First-principles data

We ran HSE06@PBE on Ga4Se3S (space group P3m1) and found that its calculated bandgap energy is 1.8 eV.
We ran HSEsol on LaLuAl2O6 (space group I-42m) and found that its calculated bandgap energy is 5.3 eV.
When a 2D sheet of GeBi2Te4 is calculated with DFT (LDA), the calculated bandgap energy is 0.9 eV.
When HfMoSeTe3 (space group P3m1) (+1% isotropic strain within the (0001) plane) is calculated with rev-vdW-DF2, the calculated bandgap energy is 0.0 eV.
We ran PBE0@PBE on LiHTa2O6 (space group R3) (at 20 gigapascals) and found that its calculated bandgap energy is 5.9 eV.
We ran DFT-PBE on Mg4SiGe (space group P4/mmm) (+3% strain along [100], no Poisson relaxation) and found that its calculated bandgap energy is 0.0 eV.
We ran DFT-PBE on Cu7Ni (space group Fm-3m) (-2.4% isotropic strain within the (001) plane) and found that its calculated bandgap energy is 0.0 eV.
When NaInCl4 (space group R-3m) (at 3 GPa) is calculated with revTPSS, the calculated bandgap energy is 2.3 eV.
When NiAs-type CrTe (space group P63/mmc) (+1.8% shear strain between [1-100] and [0001]) is calculated with DFT-PBE, the calculated bandgap energy is 0.0 eV. Experimentally, unstrained CrTe (B8_1 (NiAs type), P63/mmc) has a band gap of 0 eV (metallic, no gap).
We ran DFT-HSE06 on MgSiN2 (space group P3m1) and found that its calculated bandgap energy is 2.9 eV. In experiments on MgSiN2 (wurtzite-type superstructure, orthorhombic, Pna21), the band gap is 5.6 eV (powder, X-ray absorption and emission spectroscopy).
We ran DFT (LDA) on Sr2ZrHfO6 (space group P4/mmm) and found that its calculated bandgap energy is 3.2 eV.
We ran LAK on SnSi3 (space group R3m) and found that its calculated bandgap energy is 0.6 eV.
When TaWAl10 (space group P312) (+1.2% strain applied along the [11-20] axis) is calculated with DFT-PBE, the calculated bandgap energy is 0.0 eV.
When HfZrO4 (HZO) (space group P-4m2) is calculated with GW (G0W0 from PBEsol), the calculated bandgap energy is 6.0 eV.
We ran r2SCAN0 on AlBN2 (space group Amm2) (at 1 gigapascals) and found that its calculated bandgap energy is 4.6 eV.
When Ca2TiSiO6 (space group Fm-3m) is calculated with RPBE, the calculated bandgap energy is 2.4 eV.
When SrCaSn2O6 (space group Fm-3m) is calculated with HSE06@PBE, the calculated bandgap energy is 3.3 eV.
We ran vdW-DF2 on CoCrGe2 (space group P21) (-3% strain applied along the [001] axis) and found that its calculated bandgap energy is 0.0 eV.
When AlGa3N4 (space group Pc) is calculated with vdW-DF-cx, the calculated bandgap energy is 2.3 eV. In experiments on Al0.25Ga0.75N (alloy), the optical gap is 4.2 eV (film, nanostructure, 10 K, approximate absorption edge, waveguide layer in GaN quantum dot heterostructure, photoluminescence excitation).
We ran HSE06@PBE on LuSi2NbO8 (space group I-4m2) (+1.5% biaxial strain in the (001) plane) and found that its calculated bandgap energy is 4.9 eV.
When BaAl2ZrO6 (space group Imm2) is calculated with HSE06@PBE, the calculated bandgap energy is 5.3 eV.
We ran DFT-PBEsol on CsLiZnF4 (space group P4/mmm) and found that its calculated bandgap energy is 3.9 eV.
When NaLaZr2O6 (space group Cm) is calculated with WC, the calculated bandgap energy is 3.4 eV.
We ran PBE0 on Mg2TiO4 (magnesium orthotitanate) (space group P-3m1) and found that its calculated bandgap energy is 6.8 eV.